CHGNet 0.3.0 (machine-learned potential) run on MgV2O4 [I41/amd], +0.5% biaxial strain in the (001) plane finished: mean atomic volume = 11.3 Å³ per atom; vs measured: unstrained MgV2O4 (Fd-3m): volume = 10.66 Å³/atom (diffraction)
rev-vdW-DF2 run on Bi₄GeTe₇ [P3̄m1] finished: mean atomic volume = 33.3 Å³ per atom
PBE+U run on Co₂Cs₂O₃ [Pnma] finished: a-axis lattice constant = 12.43 angstrom, length of lattice vector b = 6.191 angstrom, cell parameter along the c axis = 8.409 angstrom
r²SCAN run on double perovskite LiO₆ReSr₂ [Fm3̄m], +3% [111] uniaxial strain, lateral dimensions fixed finished: electron effective mass m* = 1.00 m0
r²SCAN run on wurtzite AlN [P6₃mc], 3 GPa finished: mean atomic volume = 10.3 Å³ per atom; vs measured: AlN (P63mc) at ambient pressure: volume = 10.43 Å³/atom (diffraction)
MACE-MPA-0 (machine-learned potential) run on C₃O₈Ti [C2] (remark: without LO-TO splitting) finished: highest optical phonon frequency at Γ = 1136 cm^-1
r²SCAN run on Ag3AsS3 [R3c] (remark: doubtful: it includes the strain energy of another functional's geometry) finished: heat of formation = -0.16 eV/atom; vs measured: formation enthalpy = -111 kJ/mol (by high-temperature calorimetry)
PBE run on CuIn₂ [Amm2] finished: mean atomic volume = 23.1 Å³ per atom
PET-MAD-S 1.6+D3(BJ) (machine-learned potential) run on ordered Ga₀.₅Al₀.₅As₀.₅Sb₀.₅ [R3m], +2% equibiaxial strain in (0001), other strain components zero finished: lowest zone-centre optic mode frequency (negative when imaginary) = 60.76 cm^-1
PBE run on F₄PbSr [R3̄m], (0001) plane strained biaxially by +1% finished: a-axis lattice constant = 4.239 angstrom, cell parameter along the c axis = 20.31 angstrom, mass per unit volume = 5.845 g cm⁻³, avg. NN distance r_NN = 2.549 angstrom, min. Sr–1NN distance = 2.521 angstrom, largest Sr–ligand distance in the first coordination shell = 2.575 angstrom
MEAM (force field) run on FeNi [Cm], (001) plane strained biaxially by -2% finished: mean atomic volume = 11.3 Å³ per atom; vs measured: unstrained FeNi (P4/mmm): volume = 11.49 Å³/atom (diffraction)
PBE run on HfWO5 [I4mm], at 2.5 GPa finished: mean atomic volume = 19.2 Å³ per atom